According to r2SCAN+D3(BJ), Rb₂CdF₂Br₂ in I4/mmm has a CBM effective mass of 0.44 m_e. At the PBEsol level, lithium calcium yttrium fluoride (LiCaYF₆) in P3 shows a CBM effective mass of 0.71 m_e. According to PBEsol, lithium calcium antimonide (Li₄CaSb₂) in R3̄m has a CBM effective mass of 0.35 m_e. At the r2SCAN level, potassium copper gallium fluoride (K₂CuGaF₆) in C2/m shows a CBM effective mass of 0.80 m_e. At the LDA level, KCuS in Cmcm shows a CBM effective mass of 0.47 m_e. According to PBEsol+D3(BJ), lithium strontium arsenide (LiSrAs) in P6̄m2 has a CBM effective mass of 0.75 m_e. At the rev-vdW-DF2 level, barium strontium tin selenide (BaSrSn₂Se₄) in P2/m shows a CBM effective mass of 0.22 m_e. At the PBEsol level, Tl2CdF4 in I4/mmm shows a CBM effective mass of 0.56 m_e. At the r2SCAN level, BaMgSe2 in Pmmn shows a CBM effective mass of 0.49 m_e. According to LDA, InSnIBr2 in C2/m has a CBM effective mass of 0.47 m_e. At the rSCAN level, CuAu-ordered CuInS2 in P-4m2 shows a CBM effective mass of 0.07 m_e. Measurements on CuInS2 (I-42d) find an electron mass of 0.16 m_e. At the r2SCAN level, beryllium tin zinc telluride (Be₂SnZn₂Te₅) in Imm2 shows a CBM effective mass of 0.55 m_e. At the r2SCAN+rVV10 level, CaY2SnO6 in R3 shows a CBM effective mass of 0.48 m_e. According to r2SCAN, BeCd₄S₂Se₃ in R3m has a CBM effective mass of 0.14 m_e. At the PBEsol level, BiGaS3 in P21/m shows a CBM effective mass of 0.36 m_e. At the r2SCAN level, PbCd₂SeS₂ in Cm shows a CBM effective mass of 0.57 m_e. At the PBEsol level, yttrium aluminum oxide (YAlO₃) in Pmc2₁ (remark: doubtful) shows a CBM effective mass of 0.88 m_e. At the LDA level, Sn₃S₄Se₂ in P3m1 shows a CBM effective mass of 0.37 m_e. At the r2SCAN level, yttrium scandium indium nitride (Y₂ScInN₄) in R3m shows a CBM effective mass of 0.40 m_e. According to PBEsol, ZnHgC₄N₄Se₃S in P1 has a CBM effective mass of 1.53 m_e. At the MS1 level, cadmium niobium sulfide (Cd₂Nb₂S₇) in C2/m shows a CBM effective mass of 0.42 m_e. According to TASK, beryllium mercury sulfide (BeHgS₂) in R3m has a CBM effective mass of 0.22 m_e. According to HSE06, RbPCl6 in C2/m has a CBM effective mass of 0.97 m_e. According to r2SCAN, rubidium sodium copper sulfide (RbNa₂CuS₂) in I4/mmm has a CBM effective mass of 0.39 m_e. According to r2SCAN, rubidium lead zinc fluoride (Rb₂PbZnF₆) in Fm3̄m has a CBM effective mass of 0.74 m_e. At the MS1 level, TiN₂O₆F₂ in P3̄ (remark: doubtful) shows a CBM effective mass of 5.92 m_e. According to r2SCAN, CdZn4Te5 in R3m has a CBM effective mass of 0.11 m_e. According to LDA, Pb₂Zn₃S₂Te₃ in R3m has a CBM effective mass of 0.45 m_e. According to r2SCAN, copper nickel zirconium oxide (Cu₂NiZrO₄) in P2/m has a CBM effective mass of 0.92 m_e. At the optPBE-vdW level, SiGeSe₄O₁₂ in P1̄ (remark: doubtful) shows a CBM effective mass of 1.36 m_e. At the MS0 level, In₃GaTe₂Se₂ in Cm shows a CBM effective mass of 0.14 m_e. At the PBEsol level, Cu₂ZnSiS₃Te in Cm shows a CBM effective mass of 0.18 m_e.